r2SCAN gives Ti5CN4 (No. 87) (in the unit cell of Hf5CN4) an average distance from each atom to its closest neighbor of 2.163 Å and a mean Ti-site bond distance (CN = 6) of 2.271 Å. HSE06@PBE gives InGa3Al2N6 (Cm) (+1% uniaxial strain along [010]) a calculated min. direct gap of 3.065 eV. PET-OMat-S+D3(BJ) (machine-learned potential) gives MoWS2Se2 (No. 187) (-2% [1-100] uniaxial strain) (remark: without LO-TO splitting) a highest optical phonon frequency at Γ of 424 cm^-1. PBE+D3(BJ) gives GaIn3Se3S (No. 156) (+1.5% (0001) biaxial strain) an out-of-plane strain ε⊥ for the (0001) orientation of -0.943 %. HSE06@PBE predicts that InGa2AlO6 (R3) (+3% biaxial strain in the (0001) plane) has a calculated min. direct gap of 3.544 eV. PBEsol gives LiNaP2Se4 (No. 8) (remark: doubtful: the gap is so narrow that the bands may be inverted) a conduction-band effective mass of 0.07 m_e. PBE predicts that YTaO4 (P-4m2) (at 10 GPa) has a calculated min. direct gap of 2.775 eV. Experimentally, YTaO4 (C2/c) at ambient pressure has an optical gap of 5.0 eV (single crystal, absorption edge from Tauc plots of polarized transmittance). PBEsol gives CuPb2TeO6 (No. 87) (remark: doubtful: the cell is unstable against strain in DFT) a C11 of 235.3 GPa, a C12 of 106.1 GPa, a C13 of 96.44 GPa, a C33 of 125.8 GPa and a C44 of -24.62 GPa. HSEsol predicts that B20 CoGe (No. 198) has a calculated bandgap energy of 0.00 eV. Measurements on CoGe (P213) find a band gap of 0 eV (metallic, no gap). LDA gives Ge2Sb2Se5 (No. 164) a formation energy of -0.25 eV atom⁻¹. WC gives NaFeO2 (R-3m) (spins ferromagnetic) a largest single-site spin moment (m_max) of 0.926 Bohr magnetons. When NaFeO2 (β, Pna21) is measured, the ordered moment is 4.2 μB (for Fe, 290 K). PBE predicts that TiSrO3 (No. 74) has a calculated min. direct gap of 2.001 eV. Experiment gives TiSrO3 (Pm-3m) a smallest direct gap of 3.85 eV (spectroscopic ellipsometry at room temperature). PBE predicts that LiNbO3 (R3m) has a volumetric mass density of 3.871 g/cc, an average distance from each atom to its closest neighbor of 1.899 Å, a unit-cell parameter a of 5.554 Å, a c lattice constant of 7.121 Å and a mean Li-site bond distance (CN = 12) of 2.767 Å. Measurements on LiNbO3 (trigonal, R3c) find a density of 4.64 g/cm³ (X-ray density). HSE06 gives AlInMgO4 (No. 160) a calculated bandgap energy of 4.30 eV. LDA predicts that a sheet of TiSnS3Se (remark: doubtful) has a WF of 6.13 eV. r2SCAN+rVV10 gives Ti2BiNaO6 (No. 123) a conduction-band effective mass of 0.73 m_e. HSE06 gives Al2LuLaO6 (No. 155) a calculated bandgap energy of 6.67 eV. PBE gives Ni6Mn3SrP5 (No. 194) a total magnetic moment per atom of 0.00 μB/atom. PBEsol gives TiZrSr2O6 (No. 25) a formation energy of -3.29 eV atom⁻¹. PBEsol predicts that MnP-type NiGe has an average volume per atom of 13.1 Å³ per atom. In experiments on it, the volume is 13.40 Å³/atom (diffraction). PBE gives a freestanding sheet of In2Cd2O5 a CBM depth below vacuum of 6.73 eV. LDA predicts that Ba4HfZr3O12 (Im-3m) (-1% biaxial strain in the (001) plane) has a strain energy of 3.927 meV per atom and a mean in-plane stress (negative in compression) of -4.219 GPa. PBEsol gives TaBaTe3 (No. 194) (1.5 GPa) a relative volume change of -3.053 %. r2SCAN+rVV10 predicts that BiSnBr (No. 156) (remark: without LO-TO splitting) has a highest optical phonon frequency at Γ of 143 cm^-1.